DFT results

Task: estimate the r2SCAN result for AlGa$_2$B$_2$N$_5$ (Imm2) (shear strain of +5.4% between the [010] and [001] directions).
Answer: average distance from each atom to its closest neighbor 1.686 Å, smallest first-neighbour distance of gallium 1.890 Å and maximum first-shell Ga–neighbour separation r$_{max}$ 1.945 Å

Q: What does r2SCAN give for TlCu$_2$Se$_2$ (I4/mmm)?
A: The E$_{form}$ is -0.32 eV atom⁻¹.
Experimentally, TlCu2Se2 (I4/mmm) has a formation enthalpy of -118.6 kJ/mol (298 K, EMF of cells with a Cu+ solid electrolyte).

Q: What does HSE06 give for GaCu$_2$Ti (Fm$\bar{3}$m)?
A: The computed E$_{gap}$ is 0.00 eV.

Task: estimate the rVV10 result for Pb$_4$H$_8$N$_2$S$_2$ (C2/c).
Answer: lowest optical phonon frequency at Γ (imaginary shown as negative) 21.68 cm⁻¹

Task: estimate the PBEsol result for SmAg2Ge2 (I4/mmm) (+1% biaxial strain in the (001) plane).
Answer: V/N 20.0 A^3/atom

Q: What does HSE06 give for TaLaBa$_2$O$_6$ (R$\bar{3}$) (under biaxial strain of -0.5% in the (11$\bar{2}$0) plane) (remark: doubtful: the cells may differ in a second way, such as a distortion that only some of them made, so their differences needn't come from the stated change)?
A: The smallest first-neighbour distance of barium is 2.694 Å, the maximum first-shell Ba–neighbour separation r$_{max}$ is 2.755 Å and the strain along the (11$\bar{2}$0) plane normal is 0.497 %.

Q: What does rVV10 give for Xe (R-3m) (at 4 GPa)?
A: The V/N is 41.3 A^3/atom.

Task: estimate the r2SCAN result for Ba$_3$SiSe (Imma).
Answer: computed E$_{gap}$ 0.44 eV

Q: What does HSE06 give for UPd2Ge2 (I4/mmm)?
A: The total magnetic moment per atom is 0.00 μB per atom.

Q: What does Stillinger-Weber (force field) give for Cd3ZnSTeSe2 (Amm2)?
A: The V/N is 27.0 A^3/atom.

Task: estimate the r²SCAN-L result for Ni$_7$Ta (Fm$\bar{3}$m) (+3% uniaxial deformation along [110], cell otherwise fixed).
Answer: DOS within ~0.2 eV of E$_F$ 1.048 states/eV per atom

Q: What does PBEsol give for Mn2FeCoNi2 (P3m1) (+4.5% shear strain between [11-20] and [1-100])?
A: The DOS within ~0.2 eV of E$_F$ is 1.445 states/eV per atom, the spin polarisation of the electronic states near the Fermi level is -23.21 %, the maximum local spin moment is 3.081 Bohr magnetons, the E$_{strain}$ is 5.830 meV/atom and the τ$_{shear}$ is 3.706 GPa.

Task: estimate the vdW-DF-cx result for TiZrSe$_4$ (P2/m) (-3% biaxial (001) strain at constant perpendicular cell length).
Answer: computed E$_{gap}$ 0.00 eV

Q: What does PBEsol+DMFT give for Y2Fe3CoGe4 (C222)?
A: The largest lasting magnetic moment of any d shell in the paramagnetic regime is 0.493 Bohr magnetons, the max. d-shell μ$_{inst}$ is 1.798 Bohr magnetons and the quasi-particle mass in units of the bare band mass is 1.482.

Task: estimate the r2SCAN result for GaLiLa (P6$_3$/mmc).
Answer: DOS within ~0.2 eV of E$_F$ 0.929 states/eV per atom, Hill shear modulus 15.02 GPa, VRH Young's modulus 39.88 GPa, C$_{11}$ 89.64 GPa, C$_{12}$ 24.76 GPa and C$_{13}$ 27.46 GPa

Q: What does PBEsol give for Ni$_4$Co$_3$ (R3) (shear strain of +3% between the [1$\bar{1}$00] and [0001] directions)?
A: The total magnetic moment per atom is 1.04 μB per atom.

Q: What does r2SCAN give for In2Ga2Al3Sb7 (R3m)?
A: The V/N is 30.9 A^3/atom.

Task: estimate the PBEsol result for LiTaOsSn (F-43m).
Answer: D$_{calc}$ 13.25 g/cm3, average distance from each atom to its closest neighbor 2.724 Å, lattice parameter a 6.292 Å and ⟨d⟩ from the Ta site to its 8 NNs 2.724 Å

Task: estimate the LDA result for Zr3S2Se2Te2 (P-3m1) (P-3m1 order with 17% unlike pairs).
Answer: DOS within ~0.4 eV of E$_F$ 0.296 states/eV per atom

Task: estimate the LDA result for NbSn (Pm-3m) (remark: doubtful: it includes the strain energy of another functional's geometry).
Answer: E − E(I4/mmm) 109.7 meV/atom

Task: estimate the HISS+SOC result for Zn2HfZrN4 (P2/m).
Answer: computed lowest direct bandgap 3.498 eV, Hill shear modulus 60.12 GPa, VRH Young's modulus 165.2 GPa, Poisson's ratio from the Hill-averaged bulk and shear moduli 0.374, longitudinal sound speed in the polycrystalline material 5.919 km/s and isotropic aggregate V$_S$ 2.654 km/s

Task: estimate the PBEsol result for Li$_2$RbBrCl$_2$ (Immm) (+1.6% uniaxial deformation along [010], cell otherwise fixed) (remark: doubtful).
Answer: hole effective mass (harmonic mean over directions) 1.435 m0

Q: What does HSE06 give for Cr$_3$C$_2$ (Pnma) (at p = 1.5 GPa)?
A: The computed E$_{gap}$ is 0.00 eV.
In experiments on Cr3C2 (Pnma) at ambient pressure, the band gap is 0 eV (metallic, no gap).

Q: What does WC give for VNbCaO$_6$ (Cm) (remark: doubtful)?
A: The hole effective mass (harmonic mean over directions) is 3.850 m0.